{"formula": "Ta3WSi2", "sg": "C2", "case": "+1.2% shear strain between [001] and [010]", "xc": "r2SCAN meta-GGA", "density of states within about 0.4 eV of the Fermi level [states/eV per atom]": 0.574, "energy relative to the unstrained cell [meV/atom]": 0.892, "shear stress [GPa]": 1.517}
{"formula": "HfPb₂Zr", "sg": "Pmma", "xc": "DFT-LDA", "density of states within about 0.4 eV of the Fermi level [states/eV per atom]": 0.506}
{"formula": "LiNbO₂", "sg": "P-3m1", "xc": "GGA-PBE", "density of states within about 0.4 eV of the Fermi level [states/eV per atom]": 0.299, "energy relative to the P63/mmc order [meV/atom]": 478.7}
{"formula": "Mg5AgAuZn5", "sg": "Pm", "case": "-1.5% biaxial strain in the (010) plane", "xc": "GGA-PBEsol", "remark": "doubtful: the average over energy may be far from the value at the Fermi level itself, and can even change the other way", "density of states within about 0.4 eV of the Fermi level [states/eV per atom]": 0.337}
{"formula": "COs₂P₃", "sg": "Pmn2₁", "case": "at 8 GPa", "xc": "GGA-PBE", "density of states within about 0.4 eV of the Fermi level [states/eV per atom]": 0.324}
{"formula": "Fe₃Li₄NiO₈", "sg": "R-3m", "xc": "GGA-PBEsol", "remark": "doubtful", "density of states within about 0.4 eV of the Fermi level [states/eV per atom]": 0.646, "spin polarisation near the Fermi level [%]": -62.09}
{"formula": "C₈NbSi₇", "sg": "P3m1", "xc": "GGA-PBEsol", "density of states within about 0.4 eV of the Fermi level [states/eV per atom]": 0.129}
{"formula": "AgAu", "sg": "Fd-3m", "xc": "PBE+D3", "density of states within about 0.4 eV of the Fermi level [states/eV per atom]": 0.312}
{"formula": "C₂SiTi₃", "sg": "P6₃/mmc", "xc": "GGA-PBE", "density of states within about 0.4 eV of the Fermi level [states/eV per atom]": 0.312}
{"formula": "B₇N₄P₃", "sg": "R3m", "case": "-0.75% biaxial strain in the (0001) plane", "xc": "GGA-PBE", "density of states within about 0.4 eV of the Fermi level [states/eV per atom]": 0.047}
{"formula": "WNbS4", "sg": "P-3m1", "xc": "r2SCAN meta-GGA", "remark": "doubtful", "density of states within about 0.4 eV of the Fermi level [states/eV per atom]": 0.334}
{"formula": "HfN₂Zr", "sg": "C2/m", "case": "C2/m order with 50% unlike pairs", "xc": "GGA-PBE", "density of states within about 0.4 eV of the Fermi level [states/eV per atom]": 0.319}
{"formula": "MoReS₃Se", "sg": "P3m1", "case": "+3.6% biaxial strain in the (0001) plane, other dimensions held", "xc": "PBE+D3(BJ)", "remark": "doubtful", "density of states within about 0.4 eV of the Fermi level [states/eV per atom]": 0.476, "spin polarisation near the Fermi level [%]": 12.29}
{"formula": "Al₇Co₂Ni₅", "sg": "P2/m", "xc": "GGA-PBE", "density of states within about 0.4 eV of the Fermi level [states/eV per atom]": 0.501}
{"formula": "Bi₃Tl₅", "sg": "I4/mcm", "case": "+1.5% uniaxial strain along [100]", "xc": "GGA-PBEsol", "density of states within about 0.4 eV of the Fermi level [states/eV per atom]": 0.506}
{"formula": "Sr3Fe2O5Br2", "sg": "I4/mmm", "case": "+1.5% biaxial strain in the (001) plane, other dimensions held", "xc": "optB88-vdW", "remark": "not the ground state", "density of states within about 0.4 eV of the Fermi level [states/eV per atom]": 0.337, "spin polarisation near the Fermi level [%]": -24.03, "largest spin moment on one atom [μB]": 3.358, "experiment": "unstrained Sr3Fe2O5Br2 (I4/mmm): ordered moment = 4.08 μB (for Fe, 4 K, neutron powder diffraction)"}